| Crystal | Symmetry | Case | Functional | Remark | Average volume per atom [Å³/atom] | experiment |
|---|---|---|---|---|---|---|
| trigonal MgZn₂O₃ (magnesium zinc oxide) | P3̄m1 | - | MACE-MPA-0 (machine-learned potential) | - | 10.0 | - |
| cubic RuMnCoSi (ruthenium manganese cobalt silicide) | F4̄3m | - | vdW-DF-cx | - | 11.8 | - |
| trigonal Lu₂YSc₃O₉ (lutetium yttrium scandium oxide) | P3m1 | (0001) plane strained biaxially by -3% | PET-MAD-S 1.6 (machine-learned potential) | - | 11.7 | - |
| monoclinic In₂Ga₃AlP₆ (indium gallium aluminum phosphide) | Cm | [010] axis strained uniaxially by -3% | PET-OMAD-S (machine-learned potential) | - | 21.5 | - |
| hexagonal Ta₄InAlC₂ (tantalum indium aluminum carbide) | P6̄m2 | - | PET-OMat-S (machine-learned potential) | - | 15.2 | - |
| monoclinic Cu₂H₂OS | Pm | (001) plane strained biaxially by +0.8% | optB88-vdW | doubtful: it relaxed to a cell whose proportions differ from the given one's by over 8% | 11.3 | - |
| rock-salt TiN | Fm-3m | at 12 GPa | DFT (PBEsol) | - | 9.0 | TiN (Fm-3m) at ambient pressure: volume 9.51 Å³/atom (diffraction) |
| Ir4GeSi3 | Pm | - | revPBE | - | 15.0 | - |